CrNiN2 (I-42d) by DFT-PBEsol (remark: doubtful) => net moment 0.02 μB/atom
Nb8V2Mo, (100) thin film, approximately 8 Å thick, indexed in the ordered unit cell, with W on the outermost V sites by DFT-PBEsol => mean distance to the nearest neighbour 2.638 Å, height between the outermost atoms 6.219 Å, distance from a replaced site to the nearest atom of the rest of the film 2.513 Å
hexagonal HfZr2N3 (P-6m2), neutral vacant Zr site (Va(Zr)) (site 3 of 3), 48-atom simulation cell, with respect to the elemental phases by r2SCAN+SOC (remark: doubtful: it includes the strain energy of another functional's geometry) => defect formation energy 4.05 eV
tetragonal AuGaSe2 (I-42m) by hybrid DFT (HSE06) => calculated smallest direct gap 2.189 eV
CsLiSnCl6 (P312), (11-20) surface, 13.0 Å film by sX-LDA => calculated band gap 2.55 eV
monoclinic ordered AgGaSe1.5Te0.5 (C2), substitutional Sb impurity at the Se site (Sb(Se)) (site 1 of 2), substitution level 1/12 by DFT (r2SCAN) => mean distance from the doped site to its 4 nearest neighbours 2.651 Å, change in volume per atom 1.161 %
rutile magnesium difluoride by r2SCAN+D4 => volume 10.8 Å³/atom; vs expt.: volume = 10.73 Å³/atom (diffraction)
RbLiMoO4 (Cc), Na substituting for Li, 1 in 4 by DFT (r2SCAN) => substitution energy 0.78 eV
monoclinic TaVN (Cm) by rev-vdW-DF2 => volume 11.9 Å³/atom
orthorhombic BaTeSe (Imm2) by DFT-PBEsol => energy of formation -1.29 eV/atom
Hf2S3Se (Pm), sheet, 2 layers by GW (G0W0 from r2SCAN) => calculated smallest direct gap 2.181 eV
orthorhombic Sc3Ru2Co (Cmmm) by BEEF-vdW (remark: doubtful: it includes the strain energy of another functional's geometry) => energy of formation -0.50 eV/atom
monoclinic Cd2Zn4S2Te3Se (Cm) by DFT (r2SCAN) => calculated band gap 1.16 eV
Sr2Mg5In3 (P-4m2), neutral In-on-Sr antisite, 30-atom cell, from the pure elements by SG4 (remark: doubtful: it includes the strain energy of another functional's geometry) => defect formation energy 1.63 eV
Ca2CdSb2 (Pnma), (010) surface, 9.2 Å film by HISS+SOC => calculated smallest direct gap 1.013 eV
CuSe2, (10-10) film, about 10 Å thick, with S for the outermost Se by hybrid DFT (HSE06) => calculated band gap 0.00 eV
rhombohedral RuNi2Cu2(11-20) slab (R-3m), 6.4-Å-thick slab by rMS-RPBEl => net moment 0.25 μB/atom
orthorhombic Ti2Co3Cu3 (Fmmm) by DFT (r2SCAN) => mean distance from Co to its 12 nearest neighbours 2.555 Å
Au2In2SnBi (R3m), neutral In-on-Au antisite (next to 1 Bi, 6 In and 1 Sn), 24-atom cell, from the pure elements by DFT (r2SCAN) => defect formation energy 1.14 eV
trigonal CaAg2S2 (P-3m1) by DFT-PBEsol => hole mass (harmonic mean over directions) 0.358 m_e, shear modulus (Hill average) 30.25 GPa, Young's modulus (Hill average) 79.43 GPa, elastic constant C11 113.9 GPa, elastic constant C12 54.76 GPa
orthorhombic ScHfZr6 (Amm2), neutral Zr-on-Sc antisite (Zr(Sc)), 32-site supercell by hybrid DFT (HSE06) => density of states within about 0.4 eV of the Fermi level 0.595 states/eV per atom
hexagonal niobium(IV) telluride (P-6m2), 2D sheet, 1 ML by HSEsol => density of states within about 0.2 eV of the Fermi level 0.801 states/eV per atom
tetragonal Ti3FeRh2(101) slab (P4/mmm), 11.2-Å-thick slab by OFR2 => density of states within about 0.2 eV of the Fermi level 0.772 states/eV per atom
trigonal In3P2Sb (P3m1), neutral P interstitial (P(i)), 48-atom simulation cell, with respect to the elemental phases by optPBE-vdW (remark: doubtful: it includes the strain energy of another functional's geometry) => defect formation energy 2.46 eV
auricupride (AuCu3), substitutional Ni impurity at the Au site (Ni(Au)), substitution level 1/8 by DFT-PBEsol => density of states within about 0.4 eV of the Fermi level 0.300 states/eV per atom
KAgF5, (100) thin film, approximately 13 Å thick, indexed in the ordered unit cell, with Cl on the outermost F sites by HISS => density of states within about 0.2 eV of the Fermi level 0.062 states/eV per atom
LaAu6 (C2/c), (100) surface, 7.7 Å film by DFT (r2SCAN) => mean distance to the nearest neighbour 2.760 Å, distance between the film's outermost nuclei 6.619 Å, shortest distance between two atoms 2.655 Å
monoclinic Zr4TaS10 (C2/m) by HSE06+D3(BJ) => density of states within about 0.4 eV of the Fermi level 0.211 states/eV per atom
rhombohedral Li2TlAsI6(10-10) slab (R-3), 8.3-Å-thick slab by DFT (r2SCAN) => calculated smallest direct gap 1.605 eV
Mg2PbS3 (P-3m1), (11-20) surface, 7.6 Å film by DFT (r2SCAN) => ionization energy 5.13 eV
PbSnTe2 (Amm2) by rSCAN (remark: doubtful) => hole mass (harmonic mean over directions) 0.143 m_e; vs expt.: Pb0.50Sn0.50Te (alloy): hole mass = 0.385 m_e (4.5e+20 carriers per cm³, 77 K, electric susceptibility mass, p-type, infrared reflectivity)
trigonal Sn3Br2I4 (P-3m1), substitutional Se impurity at the Br site (Se(Br)), 12.5% Se-doped by BEEF-vdW => largest spin moment on one atom 0.193 μB